Calculated properties

MnCoO₂ (R3̄m, #166) by PET-OMat-S (machine-learned potential) → volume 10.7 Å³/atom
In3GaSe2S2 (P3m1) by rev-vdW-DF2 → volume 27.4 Å³/atom
anatase (titania) by PET-OMat-S (machine-learned potential) → volume 11.7 Å³/atom [experiment: volume = 11.17 Å³/atom (diffraction)]
alpha-ferrous sulphate, -2.4% uniaxial strain along [100] by MACE-MPA-0 (machine-learned potential) → volume 12.3 Å³/atom [experiment: unstrained FeSO4 (Pnma): volume = 11.81 Å³/atom (293 K, diffraction)]
HgO (P3221), -0.75% uniaxial strain along [1-100] by PBEsol+D3(BJ)-ATM → volume 15.6 Å³/atom [experiment: unstrained HgO (Imm2): volume = 16.13 Å³/atom (diffraction)]
gray As (R-3m) by PET-OMat-S (machine-learned potential) → volume 22.6 Å³/atom [experiment: volume = 21.33 Å³/atom (78 K, diffraction)]
scandium orthotantalate (ScTaO₄) (P4̄m2, #115) by DFT-PBE → volume 10.8 Å³/atom
magnesium metatitanate (MgTiO₃) (I4/mcm, #140) by DFT-PBE → volume 10.7 Å³/atom [experiment: MgTiO3 (R-3): volume = 10.26 Å³/atom (diffraction)]
TiRb₂Cl₄Br₂ (Imm2, #44) by PET-OMAD-S (machine-learned potential) → volume 28.6 Å³/atom
CuAl (P6̄m2, #187), -1% uniaxial strain along [1-100] by DFT (LDA) → volume 12.7 Å³/atom [experiment: unstrained CuAl (C2/m): volume = 14.03 Å³/atom (diffraction)]
AuLiO (Fddd, #70) by optB88-vdW (remark: doubtful: it relaxed to a cell whose proportions differ from the given one's by over 8%) → volume 13.0 Å³/atom
Zn₃MgS₂Se₂ (P3m1, #156), -2.25% uniaxial strain along [0001] by PBE+D3 → volume 21.6 Å³/atom
lithium bromide (LiBr) (P6₃/mmc, #194), -3% biaxial strain in the (10-10) plane by PBE+SOC → volume 20.3 Å³/atom [experiment: unstrained LiBr (Fm-3m): volume = 20.81 Å³/atom (diffraction)]
Al₃S₄ (Fd3̄m, #227) by PET-MAD-S 1.6 (machine-learned potential) → volume 18.2 Å³/atom
cadmium metastannate (CdSnO₃) (C2/m, #12), -0.8% biaxial strain in the (100) plane by DFT-PBEsol → volume 13.6 Å³/atom
ZnIn2Se4 (Ama2) by PET-OMAD-S+D3(BJ) (machine-learned potential) → volume 25.2 Å³/atom [experiment: ZnIn2Se4 (I-4): volume = 26.60 Å³/atom (diffraction)]
GeBiSbSe₄ (I4̄m2, #119) by rev-vdW-DF2 → volume 27.8 Å³/atom
Co₄PtRuSi₆ (I4̄2m, #121) by DFT-PBEsol → volume 13.1 Å³/atom
InNa (Pm3̄m, #221) by PBE+D3(BJ) → volume 25.4 Å³/atom [experiment: InNa (Fd-3m): volume = 24.63 Å³/atom (diffraction)]
Zn₂SbAsO₇ (C2/m, #12) by DFT-PBEsol → volume 12.7 Å³/atom
platinum dibismuthide (PtBi₂) (P31m, #157), +1.2% biaxial strain in the (0001) plane by PET-MAD-S 1.6 (machine-learned potential) → volume 26.8 Å³/atom [experiment: unstrained PtBi2 (Pa-3): volume = 25.09 Å³/atom (diffraction)]
2H-LiNbS2 (P63/mmc), at 2 GPa by MACE-MPA-0 (machine-learned potential) → volume 15.6 Å³/atom [experiment: LiNbS2 (P63/mmc) at ambient pressure: volume = 15.49 Å³/atom (diffraction)]
NbZrSr₂O₆ (P4/mmm, #123), at 16 GPa by revPBE → volume 13.0 Å³/atom
HgMg5Se2Te4 (P3m1) by PET-OMat-S (machine-learned potential) → volume 32.5 Å³/atom